In3AlN3Sb (R3m) by AM05 -> density of states N(E) averaged over approximately E_F ± 0.2 eV 0.150 states/eV per atom
Mn2AlB2 MAB phase (Cmmm), -2% uniaxial strain along [100] by r2SCAN+rVV10 -> density of states N(E) averaged over approximately E_F ± 0.2 eV 0.310 states/eV per atom, spin polarization near the Fermi level 71.16 %, largest on-site spin moment 0.538 Bohr magnetons, strain energy 4.462 meV/atom, σ_uniaxial (tensile > 0) -8.340 GPa; vs observed: unstrained Mn2AlB2 (Cmmm): ordered moment 0.71 μB (for Mn, 1.6 K, neutron powder diffraction)
PtIn4 (Pm-3m), on the lattice of CoIn4 by r2SCAN meta-GGA -> density of states N(E) averaged over approximately E_F ± 0.2 eV 0.425 states/eV per atom
L21 MnFe2Si, -1.6% (110) biaxial strain by WC -> density of states N(E) averaged over approximately E_F ± 0.2 eV 0.962 states/eV per atom, average Fermi velocity 1.346 10⁵ m/s, spin polarization near the Fermi level 97.91 %, largest on-site spin moment 2.282 Bohr magnetons
Pt3Zn2Sb (P-3m1, No. 164), lattice parameters set to Rh3Zn2Sb values by r2SCAN+SOC -> density of states N(E) averaged over approximately E_F ± 0.2 eV 0.340 states/eV per atom
Ba4As (Pm-3m, No. 221) by DFT-LDA -> density of states N(E) averaged over approximately E_F ± 0.2 eV 1.433 states/eV per atom
LaHfNi (P4/nmm, No. 129) by DFT-LDA -> density of states N(E) averaged over approximately E_F ± 0.2 eV 0.899 states/eV per atom
SiGe2 (Pnnm, No. 58) by GAM -> density of states N(E) averaged over approximately E_F ± 0.2 eV 0.384 states/eV per atom
TiZn5 (Cmmm, No. 65) by r2SCAN meta-GGA -> density of states N(E) averaged over approximately E_F ± 0.2 eV 0.432 states/eV per atom
TaSi2 (P4/nmm) by mBEEF -> density of states N(E) averaged over approximately E_F ± 0.2 eV 0.312 states/eV per atom
ZnNiSb2 (P-3m1, No. 164), lattice parameters set to AuNiSb2 values by vdW-DF3-opt2 -> density of states N(E) averaged over approximately E_F ± 0.2 eV 0.429 states/eV per atom, average Fermi velocity 6.266 10⁵ m/s
ZrPt8 (I4/mmm, No. 139) by r2SCAN+SOC -> density of states N(E) averaged over approximately E_F ± 0.2 eV 0.884 states/eV per atom
AuGeAs2 (C2/m, No. 12), at 10 GPa by GGA-PBEsol -> density of states N(E) averaged over approximately E_F ± 0.2 eV 0.333 states/eV per atom, average Fermi velocity 9.427 10⁵ m/s
Sn2Ge3C (P3m1, No. 156), -1.2% (10-10) biaxial strain by GGA-PBEsol -> density of states N(E) averaged over approximately E_F ± 0.2 eV 0.131 states/eV per atom, strain energy 3.055 meV/atom, mean in-plane stress (negative in compression) -1.842 GPa
ScZn3 (Fm-3m, No. 225) by DFT-LDA -> density of states N(E) averaged over approximately E_F ± 0.2 eV 0.294 states/eV per atom, average Fermi velocity 7.826 10⁵ m/s
hcp Hf, +0.5% (10-10) biaxial strain by GGA-PBEsol -> density of states N(E) averaged over approximately E_F ± 0.2 eV 0.820 states/eV per atom, average Fermi velocity 3.867 10⁵ m/s, isotropically averaged Drude plasma energy 4.188 eV, mean ρ_0 × λ over crystal directions 13.84 10⁻¹⁶ Ω m², strain energy 0.817 meV/atom, mean in-plane stress (negative in compression) 1.131 GPa